DFT results

Formula & Space group & Case & Theory & Result & expt. \\
\hline
Ga2GeSe & I-42d & compare: mixture & DFT (LDA) & volume in LDA 22.84 Å³ per atom; formation energy in LDA -0.265 eV per atom & - \\
ReTa & Pm-3m & compare: elements & DFT (LDA) & volume in LDA 15.64 Å³ per atom; formation energy in LDA -0.398 eV per atom & - \\
MnFe3Co4 & Im-3m & compare: elements & DFT (LDA) & volume in LDA 10.67 Å³ per atom; formation energy in LDA 0.119 eV per atom; largest moment on an atom in LDA 2.71 μB & - \\
ClMg2N & R-3m & compare: mixture & DFT (LDA) & volume in LDA 13.35 Å³ per atom; formation energy in LDA -1.435 eV per atom & - \\
BCSc & Cmcm & compare: mixture & DFT (LDA) & volume in LDA 10.19 Å³ per atom; formation energy in LDA -0.582 eV per atom & - \\
Sc2Fe & I4/mmm & compare: elements & DFT (LDA) & volume in LDA 17.42 Å³ per atom; formation energy in LDA -0.158 eV per atom; largest moment on an atom in LDA 0.00 μB & - \\
antiperovskite InNSc3 & Pm-3m & compare: mixture & DFT (LDA) & volume in LDA 16.67 Å³ per atom; formation energy in LDA -1.355 eV per atom & volume = 17.60 Å³/atom (diffraction) \\
InNi2Ti & Fm-3m & compare: mixture & DFT (LDA) & volume in LDA 13.30 Å³ per atom; formation energy in LDA -0.405 eV per atom & formation enthalpy = -0.2954 eV/atom (298 K, direct reaction calorimetry) \\